First-principles data

At the rev-vdW-DF2 level, PoBiBr in No. 156 ([11$\bar{2}$0] axis strained uniaxially by +3%) shows an average volume per atom of 36.1 Å^3/atom.
According to BLYP+D3, InAl$_{4}$AsSb$_{4}$ in No. 82 (at 1 gigapascals) has a hole effective mass m$_{h}$* harmonically averaged over directions of 0.158 m_e.
According to LDA, C$_{4}$S$_{6}$ in No. 14 (at 6 gigapascals) has a calculated minimum direct band gap of 1.028 eV.
When La3NbO7 (Cmcm) is measured, a = 11.176, b = 7.639, c = 7.761 Å (polycrystal, X-ray diffraction, on the paper's own axes). According to HSE06, La$_{3}$NbO$_{7}$ in No. 63 has a unit-cell edge length a of 11.13 Å, a lattice parameter b of 7.569 Å, a lattice constant c of 7.764 Å, a theoretical density of 6.313 g cm⁻³, an avg. NN distance r$_{NN}$ of 2.150 Å and a shortest O–neighbor distance in the first coordination shell of 1.980 Å.
According to vdW-DF3-opt1, Sc$_{2}$Pt$_{6}$B in No. 225 has a heat of formation of -0.97 eV atom⁻¹.
According to PBEsol, Al2SiO in I-42d has an average volume per atom of 15.4 Å^3/atom.
Experiment gives unstrained TaP (I41md) a band gap of 0 eV (metallic, no gap). At the HSE06 level, TaP in No. 109 (under biaxial strain of -3% in the (100) plane) shows a calculated VBM–CBM gap of 0.00 eV.
At the r2SCAN+D3(BJ) level, C$_{5}$H$_{7}$Br$_{2}$N$_{5}$ in No. 62 (remark: doubtful) shows a hole effective mass m$_{h}$* harmonically averaged over directions of 2.184 m_e.
According to MACE-MPA-0 (machine-learned potential), In$_{2}$Al$_{5}$P$_{5}$N$_{2}$ in No. 160 has a lowest zone-center optical phonon frequency (negative if imaginary) of 35.32 cm^-1.
According to r2SCAN, Ga$_{5}$Sb$_{3}$As$_{2}$ in No. 5 has a median photon energy hν for optical transitions of 3.439 eV.
At the PBEsol+SOC level, NpSe in No. 225 shows a calculated VBM–CBM gap of 0.00 eV.
According to r2SCAN, CrAu$_{2}$ in No. 62 (at 12 gigapascals) has a net spin moment of 0.00 Bohr magnetons per atom.
At the r2SCAN level, an ultrathin sheet of InCl$_{3}$ (same cell size and shape as InBr$_{3}$) shows a m$_{e}$* of 0.81 m_e.
When SrTiO3 (Pm-3m) is measured, the electron mass is 1.8 mₑ (roughly, a density-of-states mass, at light doping, below 9 K, from the electronic specific heat, on Nb-doped single crystals). According to PBEsol, SrTiO$_{3}$ in No. 38 (same cell size and shape as BaTiO$_{3}$) has a m$_{e}$* of 0.79 m_e.
According to PBEsol, BePbPSb in No. 9 (same cell size and shape as BeSnPSb) has a Debye characteristic temperature from elastic data of 248.7 K.
According to SevenNet-l3i5 (machine-learned potential), Ba4SiGe3 in Cm has a B$_{0}$ of 23 GPa.